First-principles data

Q: What does DFT (PBEsol) give for Mg4Ag5PdSn2 [Cm]?
A: The cell volume per atom is 18.0 Å^3/atom.

Q: What does optPBE-vdW give for TaAsO5 [P4/nmm] (ε_[110] = -3.6%, uniaxial)?
A: The cell volume per atom is 13.1 Å^3/atom.

Q: What does optB88-vdW give for MoNb2W3 [P4/mmm]?
A: The cell volume per atom is 16.6 Å^3/atom.

Q: What does DFT (PBEsol) give for GaAl2P3 [P3m1]?
A: The cell volume per atom is 20.3 Å^3/atom.

Task: estimate the r2SCAN meta-GGA result for ZrMoC2 [P63/mmc].
Answer: cell volume per atom 11.4 Å^3/atom

Task: estimate the HSE12s+SOC result for BaSrZnAs2 [Cmc2_1].
Answer: cell volume per atom 29.0 Å^3/atom

Q: What does r2SCAN meta-GGA give for Ce3YO [Pm-3m] (at 0.5 GPa)?
A: The cell volume per atom is 24.0 Å^3/atom.

Q: What does DFT-LDA give for Ca4As2ClI [R-3m]?
A: The cell volume per atom is 26.9 Å^3/atom.

Q: What does MS-PBEl give for NbS [P-6m2]?
A: The cell volume per atom is 15.5 Å^3/atom.
In experiments on it, the volume is 15.55 Å³/atom (diffraction).

Q: What does PET-OMat-S (machine-learned potential) give for Hf2InC [R-3m]?
A: The cell volume per atom is 17.8 Å^3/atom.

Q: What does MACE-MPA-0 (machine-learned potential) give for BaCa2S3 [Immm]?
A: The cell volume per atom is 27.0 Å^3/atom.

Q: What does DFT (PBEsol) give for AlB4N3P2 [Imm2]?
A: The cell volume per atom is 9.2 Å^3/atom.